Simulation summary

[r²SCAN+rVV10] CsHf₂LiS₅ in Cmcm: lowest optical vibration at Γ = 37 cm⁻¹, highest vibration at Γ, with the longitudinal shift = 517 cm⁻¹
[PBEsol] NaZnPO₄ (sodium zinc orthophosphate) in I-4: volume = 13.3 Å³/atom [experiment: NaZnPO4 (P21/c): volume = 12.75 Å³/atom (diffraction)]
[r²SCAN+rVV10] Li₂Si₄O₉ (lithium tetrasilicate) in R3: magnetic moment = 0.00 μB/atom
[r²SCAN with independent particles and HSE06's gap, at long wavelengths] Nb₉O₂₅P in I-4: long-wave birefringence by independent particles = 0.020, long-wave refractive index by independent particles = 2.15